With DFT-LDA, we obtain for ordered WS1.5Te0.5 (P-6m2) (P3m1 order with 15% unlike pairs) a cell volume per atom of 18.8 Å³/atom.
With DFT (PBEsol), we obtain for Zr2CO (R-3m) a cell volume per atom of 12.3 Å³/atom.
With DFT (PBEsol), we obtain for LiAlCo4Se8 (F-43m) a cell volume per atom of 18.2 Å³/atom.
Calculations on ZnSnP2 (P-4m2) with DFT (PBE) yield a cell volume per atom of 23.2 Å³/atom.
Calculations on NaClF2 (R-3m) with PBEsol+D3(BJ) yield a cell volume per atom of 14.8 Å³/atom.
Calculations on CoNi3Si4 (Pm) (at 8 GPa) with DFT (PBE) yield a cell volume per atom of 11.6 Å³/atom.
With PET-OMat-S (machine-learned potential), we obtain for bismuth nickelate (P4mm) a cell volume per atom of 12.0 Å³/atom.
With DFT (PBE), we obtain for HfN (P63/mmc) a cell volume per atom of 11.7 Å³/atom. In experiments on HfN (Fm-3m), the volume is 11.53 Å³/atom (diffraction).